CuHfO3 (space group R3c, No. 161) by r2SCAN+rVV10 -> net magnetic moment 0.20 μB/atom
MnGaAl (space group P42/mmc) by WC -> net magnetic moment 0.41 μB/atom
CoRh2In (space group Fm-3m, No. 225) by DFT-LDA -> net magnetic moment 0.73 μB/atom
La2Co2GeSi (space group P4mm, No. 99) by DFT-LDA -> net magnetic moment 0.12 μB/atom
MnSb2 (space group I4/mcm, No. 140) by r2SCAN+SOC -> net magnetic moment 1.15 μB/atom
CrAu3 (space group Pm-3m, No. 221) by HSE -> net magnetic moment 1.19 μB/atom
SrCoF6 (space group R-3m, No. 166), uniaxial [1-100] strain of +2.25% by MVS -> net magnetic moment 0.62 μB/atom
PrAuSn (space group P63mc), on the lattice of PrAuGe by GGA-PBEsol -> net magnetic moment 0.70 μB/atom
L10 NiFe (space group P4/mmm, No. 123), (110) plane strained biaxially by +0.5% by HSE03 -> net magnetic moment 2.05 μB/atom; vs lab value: unstrained Fe0.5Ni0.5 (alloy, Fm-3m): saturation moment per atom = 1.69 μB (experimental value quoted from Swartzendruber et al.)
Fe3N2 (space group I4/mmm, No. 139) by r²SCAN (remark: not the ground state) -> net magnetic moment 0.00 μB/atom
NiPd5 (space group Cmmm, No. 65) by r²SCAN -> net magnetic moment 0.46 μB/atom
Fe2NiPd (space group Cmmm, No. 65) by GGA-PBEsol -> net magnetic moment 1.60 μB/atom